Simulation summary

compound; symmetry; functional; result; experimental value
orthorhombic ordered MgTe0.75S0.25; Pmm2; DFT-HSE06; ε(0) 7.3; -
RbCaCl3; R-3c; the static χ⁽²⁾, static, by perturbation theory; "maximum static SHG coefficient for parallel polarizations 0.00 pm/V; powder average of the second-order non-linear coefficient d at zero frequency 0.00 pm/V"; -
orthorhombic ZrNiB4; Cmmm; G0W0@r²SCAN; "G0W0 electron lifetime at 2 eV 8.3 fs; G₀W₀ IMFP for 2 eV electrons 4.1 nm; G₀W₀ IMFP for 5 eV electrons 1.2 nm; hot-hole lifetime at 2 eV (G0W0) 4.4 fs; G0W0 hole inelastic mean free path at 2 eV 1.0 nm"; -
Zr2Se; Pnnm; r²SCAN+rVV10; "⟨ε_2^inter⟩ (λ = 800–2500 nm) 35.5; ⟨σ_abs⟩/V over the 700–1350 nm band for a small sphere in H₂O 4.9 μm² per μm³; ⟨σ_abs⟩/V over the 400–700 nm band for a small sphere in H₂O 14.6 μm² per μm³"; -
orthorhombic LaTi2N2; Immm; DFT-r2SCAN; "mass per unit volume 5.70 g/cm^3; energy above the convex hull of competing phases 58 meV per atom; cohesive energy per atom 6.08 eV atom⁻¹; density of states at the Fermi level 0.54 per eV per atom"; -
orthorhombic ZrTi2C(150) slab; Cmmm; DFT-r2SCAN; WF 3.84 eV; -
K2MoF6; P-3m1; r²SCAN+U; calculated minimum direct band gap 1.88 eV; -
monoclinic GaCrO3; C2/c; harmonic phonons in HSE06 (as a correction to r²SCAN's, with PBEsol+U's Born charges); "HSE06 rms displacement of Ga along one axis at 298 K 0.061 angstrom; average vibrational frequency of Ga (HSE06) 256 cm-1"; -
monoclinic Sc2Si2O7; P21/m; DFT-r2SCAN; formation enthalpy -3.38 eV atom⁻¹; -
monoclinic Ag2HgSiSe2S2; C2; an optimally tuned hybrid (PBE-based); "tuned fraction of short-range exact exchange 29.7 %; WF spread Ω for the orbital used to tune the hybrid 2.39 Å²"; -
wurtzite-derived Zn2PN3; -; phonons at Γ and the response to a field (r²SCAN); "static dielectric constant used in AMSET 10.4; effective POP energy 79 meV"; -
monoclinic CoNbO4; C2/m; r²SCAN+rVV10; volume per atom 11.6 Å³/atom; volume 11.76 Å³/atom (diffraction)